Computed values

WC predicts that monoclinic GeSi3C3Sn [Cm] (remark: doubtful: it includes the strain energy of another functional's geometry) has a heat of formation of 0.3 eV/atom. PET-MAD-S 1.6 (machine-learned potential) predicts that CsAuF6 [R-3m] (remark: without LO-TO splitting) has a highest-frequency Γ mode without LO–TO splitting of 615 cm^-1. When CsAuF6 (R-3) is measured, the highest zone-centre phonon is 640 cm⁻¹ (powder, infrared absorption). PBEsol predicts that tetragonal SrLa2Se2F4 [I4/mmm] (remark: doubtful) has a mean electronic dielectric constant ε∞ of 5.147 and a direction-averaged n(0) of 2.269. r2SCAN gives orthorhombic ordered W0.25Mo0.75N [Pmm2] a heat of formation of -0.4 eV/atom. PET-OMat-S (machine-learned potential) gives Ca2RhCuGa [Imm2] a modulus of rigidity (Hill average) of 28.93 GPa, an aggregate Young's modulus Y (VRH) of 74.79 GPa, an isotropic Poisson ratio (VRH) of 0.293, a longitudinal acoustic velocity (polycrystalline average) of 4.433 km s⁻¹, a transverse wave speed cT in a polycrystalline solid of 2.400 km s⁻¹ and a Debye temperature from elastic wave velocities of 289.4 K. PBEsol predicts that Y3LuO8 [Cm] has a compression modulus of 159 GPa. SevenNet-l3i5 (machine-learned potential) predicts that hexagonal ZrAuAg4 [P6/mmm] (remark: without LO-TO splitting) has a highest-frequency Γ mode without LO–TO splitting of 158 cm^-1. r²SCAN+rVV10 predicts that 2H-WSe2 (under biaxial strain of +3% in the (0001) plane) (remark: without LO-TO splitting) has a highest-frequency Γ mode without LO–TO splitting of 300 cm^-1. Experimentally, unstrained WSe2 (P63/mmc) has a highest zone-centre phonon of 310 cm⁻¹ (resonant Raman scattering). PBEsol predicts that hexagonal CeCuGe [P63/mmc] (under biaxial strain of -0.8% in the (0001) plane) (remark: without LO-TO splitting) has a highest-frequency Γ mode without LO–TO splitting of 244 cm^-1. r²SCAN+D3(BJ)-ATM gives In5Ga2P5As2 [R3m] (at 3 GPa) a volume of 24 Å³/atom. r2SCAN predicts that Mg2Ni4AsP3 [Amm2] has a volume of 14 Å³/atom. HSE06+BSE predicts that rhombohedral Rb3LaCl6 [R-3] (remark: doubtful) has an Eb (lowest direct exciton) of 2.327 eV, an energy of the first bright exciton of 4.257 eV and a n(589 nm) with excitonic effects of 1.693.